Computed values

Within HSE, cubic Ba2CrNbO6 in No. 225 (remark: not the ground state) is found to have a lattice constant a of 8.028 Å, a density of 6.619 g/cm³, a mean distance to the nearest neighbour of 2.163 Å and a mean distance from Ba to its 12 nearest neighbours of 2.838 Å. Measurements on it find a = 8.055 Å (powder, Rietveld refinement).

Within r²SCAN, Sc4Ir2Au in R-3m is found to have a lattice constant a of 4.586 Å and a lattice constant c of 22.17 Å.

Within r²SCAN, a substitutional Zn impurity at the Pd site (ZnPd) in orthorhombic PdCu5 in No. 65 (16.7% Zn substitution) is found to have a lattice constant a of 3.649 Å, a lattice constant b of 10.82 Å, a lattice constant c of 3.653 Å, a mean distance from the doped site to its 12 nearest neighbours of 2.567 Å and a change in volume per atom of -0.443 %.

Within r²SCAN, tetragonal ZrNi2Cu in No. 139 is found to have a lattice constant a of 3.819 Å, a lattice constant c of 7.282 Å, a density of 8.510 g/cm³, a mean distance to the nearest neighbour of 2.638 Å and a shortest distance between two atoms of 2.638 Å.